{"compound": "hexagonal GaBaBO₃Cl₂", "space_group": "No. 176", "method": "SevenNet-l3i5+D3(BJ) (machine-learned potential)", "elastic constant C44 [GPa]": 7.65, "Poisson's ratio (Hill average)": 0.308, "longitudinal speed of sound in a polycrystal [km/s]": 4.053, "transverse speed of sound in a polycrystal [km/s]": 2.135, "elastic Debye temperature [K]": 277.7}
{"compound": "trigonal ordered Sn₀.₃₇₅Si₀.₆₂₅", "space_group": "No. 156", "method": "GFN1-xTB (tight binding)", "elastic constant C44 [GPa]": 21.22, "Poisson's ratio (Hill average)": 0.320, "Vickers hardness (empirical estimate) [GPa]": 4.032, "longitudinal speed of sound in a polycrystal [km/s]": 5.011, "transverse speed of sound in a polycrystal [km/s]": 2.576, "elastic Debye temperature [K]": 291.4}
{"compound": "trigonal HgZn₂S₂Se", "space_group": "No. 156", "method": "Stillinger-Weber (force field)", "elastic constant C44 [GPa]": 25.24, "Poisson's ratio (Hill average)": 0.348, "longitudinal speed of sound in a polycrystal [km/s]": 4.349, "transverse speed of sound in a polycrystal [km/s]": 2.099, "elastic Debye temperature [K]": 249.4}
{"compound": "tetragonal ZnPb₄Se₅", "space_group": "No. 139", "method": "PET-OMat-S (machine-learned potential)", "elastic constant C44 [GPa]": 4.89, "Poisson's ratio (Hill average)": 0.260}
{"compound": "LaGa2N3", "space_group": "P-3m1", "method": "PET-OMAD-S (machine-learned potential)", "elastic constant C44 [GPa]": 56.85}
{"compound": "hexagonal MoSeTe", "space_group": "No. 187", "method": "MACE-MPA-0+D3(BJ) (machine-learned potential)", "elastic constant C44 [GPa]": 12.08, "Poisson's ratio (Hill average)": 0.269}
{"compound": "tetragonal Ti₂YKO₆", "space_group": "No. 123", "method": "MACE-MPA-0 (machine-learned potential)", "elastic constant C44 [GPa]": 89.01, "Poisson's ratio (Hill average)": 0.273, "longitudinal speed of sound in a polycrystal [km/s]": 8.351, "transverse speed of sound in a polycrystal [km/s]": 4.670, "elastic Debye temperature [K]": 679.0}
{"compound": "Zn4TeSe3", "space_group": "P-43m", "method": "GGA-PBEsol", "elastic constant C44 [GPa]": 37.27, "Poisson's ratio (Hill average)": 0.304, "longitudinal speed of sound in a polycrystal [km/s]": 4.224, "transverse speed of sound in a polycrystal [km/s]": 2.243, "elastic Debye temperature [K]": 259.6}
{"compound": "hexagonal Pb₃BPO₃", "space_group": "No. 194", "method": "GGA-PBEsol", "elastic constant C44 [GPa]": 16.03, "Poisson's ratio (Hill average)": 0.300, "longitudinal speed of sound in a polycrystal [km/s]": 3.185, "transverse speed of sound in a polycrystal [km/s]": 1.703, "elastic Debye temperature [K]": 216.9}
{"compound": "bcc chromium", "method": "DFT-LDA", "remark": "doubtful", "elastic constant C44 [GPa]": 104.5, "Poisson's ratio (Hill average)": 0.309, "longitudinal speed of sound in a polycrystal [km/s]": 7.886, "transverse speed of sound in a polycrystal [km/s]": 4.143, "elastic Debye temperature [K]": 623.7, "experimental value": "C44 = 100.8 GPa (bcc, single crystal, 298 K, adiabatic), Poisson's ratio = 0.21 (isotropic), longitudinal speed of sound = 6.65 km/s (isotropic), transverse speed of sound = 4.03 km/s (polycrystal, 293 K), Debye temperature = 630 K (compiled low-temperature limit)"}
{"compound": "trigonal TiSiC₂", "space_group": "No. 156", "method": "SevenNet-0 (machine-learned potential)", "elastic constant C44 [GPa]": 33.83, "Poisson's ratio (Hill average)": 0.370, "longitudinal speed of sound in a polycrystal [km/s]": 8.862, "transverse speed of sound in a polycrystal [km/s]": 4.019, "elastic Debye temperature [K]": 594.6}
{"compound": "half-Heusler SnCuMg", "method": "PBE+D3(BJ)", "elastic constant C44 [GPa]": 46.85, "Poisson's ratio (Hill average)": 0.238, "longitudinal speed of sound in a polycrystal [km/s]": 4.656, "transverse speed of sound in a polycrystal [km/s]": 2.728, "elastic Debye temperature [K]": 332.3}
{"compound": "tetragonal ordered Sn₀.₂₅Si₀.₇₅", "space_group": "No. 115", "system": "constrained to the GeSi₃ lattice", "method": "PET-OMat-S (machine-learned potential)", "elastic constant C44 [GPa]": 50.61, "Poisson's ratio (Hill average)": 0.344, "longitudinal speed of sound in a polycrystal [km/s]": 6.453, "transverse speed of sound in a polycrystal [km/s]": 3.151, "elastic Debye temperature [K]": 381.2}
{"compound": "trigonal Al₂BiYO₆", "space_group": "No. 164", "method": "MACE-MPA-0 (machine-learned potential)", "elastic constant C44 [GPa]": 119.1, "Poisson's ratio (Hill average)": 0.325, "longitudinal speed of sound in a polycrystal [km/s]": 6.548, "transverse speed of sound in a polycrystal [km/s]": 3.333, "elastic Debye temperature [K]": 477.8}
{"compound": "trigonal Sc₂MgSi₂O₈", "space_group": "No. 165", "method": "MACE-MPA-0 (machine-learned potential)", "elastic constant C44 [GPa]": 24.11, "Poisson's ratio (Hill average)": 0.368, "longitudinal speed of sound in a polycrystal [km/s]": 6.817, "transverse speed of sound in a polycrystal [km/s]": 3.117, "elastic Debye temperature [K]": 440.6}
{"compound": "tetragonal ordered W₀.₅Mo₀.₅O₃", "space_group": "No. 123", "method": "SevenNet-l3i5 (machine-learned potential)", "elastic constant C44 [GPa]": 57.14}